DFT (PBE) run on Ge3Sn2SiN8 (R-3m) finished: longitudinal speed of sound in a polycrystal = 7.589 km/s, transverse speed of sound in a polycrystal = 4.426 km/s, elastic Debye temperature = 656.6 K
DFT (r2SCAN) run on IrCo3 (Pm-3m) finished: density of states within about 0.4 eV of the Fermi level = 0.849 states/eV per atom, spin polarisation near the Fermi level = -54.65 %, largest spin moment on one atom = 2.083 μB
DFT (PBE) run on Al2CuMg (Cmcm), (001) surface plane, 7.0 Å film finished: work function = 3.90 eV
hybrid DFT (HSE06) run on SnSi3 (P3m1), (11-20) surface plane, 8.0 Å film, hydrogen-capped finished: electron affinity = 2.93 eV
vdW-DF-C09 run on Hf2TiSnS8, sheet finished: hole mass (harmonic mean over directions) = 0.348 m_e
PW91 run on Co2HfSi2 (I4/mmm), (100) surface, 3.7 Å film (remark: doubtful: it includes the strain energy of another functional's geometry) finished: surface energy = 2.43 J/m2
DFT (PBE) run on B2 AuMg (Pm-3m), (110) surface plane, 18.7 Å film finished: surface energy = 0.81 J/m2
DFT (r2SCAN) run on 4H diamond (C) (P63/mmc), (0001) surface plane, 12.4 Å film, hydrogen-capped finished: surface energy relative to the bulk and H2 molecules = -1.012 J/m²
DFT (LDA) run on SnWO4 (I41md), neutral Sn vacancy, 24-atom cell finished: density of states within about 0.4 eV of the Fermi level = 0.398 states/eV per atom
DFT (r2SCAN) run on NiSi2P3, slab model of the (010) surface, about 11 Å thick (on the ordered crystal's own axes), with As for the outermost P finished: work function = 5.39 eV
PBE+D4 run on AlGa3As3Sb (P3m1), (11-20) surface plane, 4.1 Å film (remark: doubtful: it includes the strain energy of another functional's geometry) finished: surface energy = 0.63 J/m2
DFT (PBEsol) run on Al3As2Sb (P3m1) finished: volume = 25.0 Å³/atom
DFT (r2SCAN) run on Hg4MgTe5 (F222) finished: calculated gap between filled and empty levels = 0.139 eV
PBE0@PBE run on CdCl2 (P-4m2), free-standing 2D crystal, 5 layers (remark: doubtful: the cell may not be fully relaxed) finished: calculated smallest direct gap = 5.212 eV [measured: bulk CdCl2 (R-3m): band gap = 6.4 eV (single crystal, near-normal-incidence reflectance)]
r2SCAN+D3(BJ) run on BiSb3Se6 (Cm) finished: calculated smallest direct gap = 0.282 eV
DFT (PBE) run on NbHfCN (P4/mmm), neutral vacancy on the Nb sublattice, 32-atom cell, from the pure elements finished: formation energy = 3.53 eV
DFT (PBE) run on CdLi4Na2Cl8 (I4/mmm), neutral Cd-on-Na antisite defect, 30-atom cell finished: mean outward shift of the defect site's first shell of neighbours = 0.086 Å, largest shift of a host atom = 0.726 Å
DFT (PBE) run on HfN (P63/mmc), neutral O in an interstitial position, under -3% of biaxial strain in the (0001) plane, 36-atom cell finished: density of states within about 0.4 eV of the Fermi level = 0.260 states/eV per atom
rVV10 run on Mo2S3Te (P3m1), neutral vacancy on the S sublattice (site 2 of 3), 24-atom cell, from the pure elements finished: formation energy = 3.31 eV
r2SCAN+SOC run on Zr2CN (P4/mmm), neutral vacancy on the N sublattice, 32-atom cell finished: density of states within about 0.4 eV of the Fermi level = 0.239 states/eV per atom
DFT (PBEsol) run on NbHf4C5 (I4/mmm), (110) surface plane, 6.9 Å film finished: calculated band gap = 0.00 eV
DFT (LDA) run on Sn3Si (I-42d) finished: calculated band gap = 0.00 eV
GFN1-xTB (tight binding) run on NbS2, free-standing 2D crystal finished: density of states within about 0.4 eV of the Fermi level = 0.906 states/eV per atom
DFT (PBEsol) run on NiTiGe2 (Pmn21), (100) surface plane, 7.7 Å film finished: density of states within about 0.2 eV of the Fermi level = 0.584 states/eV per atom
DFT (PBE) run on Pt3Fe3SbAs2 (P-62m) (remark: doubtful: the cell and its end members may not have kept one structure) finished: energy of mixing from FePtAs and FePtSb in the P-62m structure = 11.36 meV/atom
HSE06@PBE run on Ag2ReCl6 (R-3) finished: calculated band gap = 2.29 eV
DFT (LDA) run on NiPdSi2 (Pmn21), (010) surface plane, 5.3 Å film finished: work function = 5.11 eV
WC run on Hf5ZrCN5 (Cm) (remark: doubtful: it includes the strain energy of another functional's geometry) finished: energy of mixing from Hf6CN5 and Zr6CN5 in the C2/m structure = -4.791 meV/atom
PET-OMat-S+D3(BJ) (machine-learned potential) run on InAgAsI (R3m), (11-20) surface plane, 8.6 Å film finished: surface energy = 0.41 J/m2
SCAN run on Cs6O2ICl (P-6m2), (11-20) surface plane, 16.2 Å film finished: electron affinity = 0.68 eV
PET-OMAD-S (machine-learned potential) run on Sn2GeSeTe2 (P3m1) finished: bulk modulus = 38 GPa
DFT (PBEsol) run on Ni2Pd (C2/c), (001) surface plane, 10.5 Å film finished: magnetic moment = 0.59 μB/atom